DFT results

ilmenite-type zinc metagermanate (space group R-3), Sc_Zn defect, substitution level 1/8 by MS-PBEl (remark: doubtful: it includes the strain energy of another functional's geometry) -> energy of substitution -3.59 eV
tetragonal platinum monosulfide (space group P4_2/mmc), at a (001) biaxial strain of +1.5% by WC -> computed widest band gap in the vicinity of the Fermi level 0.354 eV, computed energy gap between occupied and unoccupied states 0.354 eV [experiment: unstrained PtS (P42/mmc): optical gap 0.8 eV (300 K, direct)]
rhombohedral Cd7S3SeTe3 (space group R3m), neutral v_Cd defect (site 7 of 7), calculated in a cell of 42 atoms by HSE12 (remark: doubtful: the moment doesn't fit the electron count, so bands are partly filled on this k-mesh) -> computed widest band gap in the vicinity of the Fermi level 1.263 eV, computed energy gap between occupied and unoccupied states 0.000 eV, net spin magnetic moment per cell 1 Bohr magnetons, maximum site-projected spin moment 0.282 Bohr magnetons
monoclinic CaPt3P (space group C2/m), neutral v_Ca defect, supercell size: 30 atoms, reference: pure elements by SevenNet-l3i5 (machine-learned potential) -> E_form 4.19 eV
rhombohedral Ge11Si (space group R3), neutral Si_i defect, Si-rich environment, 48 atoms per supercell by DFT-LDA (remark: doubtful: it includes the strain energy of another functional's geometry) -> E_form 3.18 eV
Zn4S3Te (space group R3m), (11-20) surface, 9.8 Å film by r²SCAN -> IP 5.53 eV
Sc2Cu2In (space group P4/mbm), Ni substituting for Cu, 1 in 12 by r²SCAN -> lattice parameter a 7.220 Å, c-axis length 3.413 Å, mean distance between the dopant and its 9 nearest neighbours 2.691 Å, ΔV/V (per-atom volumes) -0.679 %
TlTaSe3 (space group Pnma), (010) surface, 7.2 Å film by TM -> E_vac − E_CBM 3.87 eV
orthorhombic vanadium monoboride (space group Pnma) by SevenNet-0 (machine-learned potential) -> V/N 9.2 Å^3/atom [experiment: VB (Cmcm): volume 9.43 Å³/atom (diffraction)]
monoclinic Ba2LuInO5 (space group Cm) by r²SCAN -> ΔE_mix vs. C2/m Ba2Lu2O5 and C2/m Ba2In2O5 0.315 meV/atom
tetragonal Ti2W (space group I4/mmm) by optB88-vdW -> mean density of states in a window of roughly ±0.2 eV centred on EF 1.726 states/eV per atom, mean magnitude of the group velocity on the Fermi surface 2.641 10⁵ m/s
La2W2O9 (space group P-1), Ag substituting for W (5-fold site), 1 in 4 by r2SCAN+rVV10 -> net spin magnetic moment per cell 1 Bohr magnetons, maximum site-projected spin moment 0.660 Bohr magnetons
cubic CsRbInBiI6 (space group F-43m) by HSE -> computed band gap 0.85 eV
tetragonal MgMnGe (space group P4/nmm), (100) surface plane, 7.7 Å thick layer by DFT-LDA -> mean density of states in a window of roughly ±0.2 eV centred on EF 0.750 states/eV per atom, spin polarization ratio near the Fermi energy -17.72 %, maximum site-projected spin moment 3.268 Bohr magnetons
Zr6B2CS3 (space group C2/m), (100) surface, 15.0 Å film by GGA-PBEsol -> work function φ 3.71 eV
trigonal TiRhZn (space group P-3m1), (11-20) surface plane, 4.3 Å thick layer by r²SCAN (remark: doubtful: the average over energy may be far from the value at the Fermi level itself, and can even change the other way) -> mean density of states in a window of roughly ±0.2 eV centred on EF 0.726 states/eV per atom